Calculated properties

- Nb₁₁V in #65: PBEsol volume 17.2 Å³/atom
- NbSe2 in Pa-3: LDA bulk modulus 118 GPa; vs lab value: NbSe2 (P63/mmc): bulk modulus 41 GPa
- W2VS5Te in P3m1, on the lattice of W2ZrS5Te: HSE06+D3(BJ) calculated band gap 0.00 eV
- Sc6Zn5Al in Cmmm: N12 density of states within about 0.4 eV of the Fermi level 0.798 states/eV per atom
- WNb2Pt in Amm2, on the lattice of WMo2Pt: HSE03 calculated band gap 0.00 eV
- Ti2Au3 in Cmcm: vdW-DF net moment 0.34 μB/atom
- C₇H₁₃Cl₂N in #19, external pressure of 1 GPa: rVV10 volume 8.6 Å³/atom; vs lab value: C7H13Cl2N (P212121) at ambient pressure: volume 9.96 Å³/atom (293 K, diffraction)
- AgAlSiTe4 in I-4, +0.8% uniaxial strain along [001]: SCAN+rVV10 mean electron mass 0.45 m_e